Simulation summary

Q: What does LAK give for Fe substituting for Rh in RhAl3 (space group P42/mnm) (1 in 8)?
A: The N(E) within ~0.4 eV of EF is 0.251 states/eV per atom.

Q: What does WC give for a neutral Na-site vacancy (VNa) in tetragonal BNT (space group P4mm) (40-atom supercell) (remark: doubtful)?
A: The net spin magnetic moment per cell is 0.176 Bohr magnetons and the largest local magnetic moment (spin contribution) is 0.014 Bohr magnetons.

Q: What does HISS give for the (010) surface of Ru2AgCu3 (space group Amm2) (5.0 Å film)?
A: The N(E) within ~0.2 eV of EF is 0.413 states/eV per atom.

Q: What does DFT (PBEsol) give for O substituting for N (next to 2 Ga and 2 In) in InGa4N5 (space group Imm2) (1 in 15)?
A: The computed largest eigenvalue gap in the neighborhood of the Fermi level is 0.864 eV and the computed HOMO-LUMO gap is 0.000 eV.
In the lab, InGa4N5 (alloy, P63mc) shows a band gap of 2.58 eV (film, 51 nm, band-edge photoluminescence peak).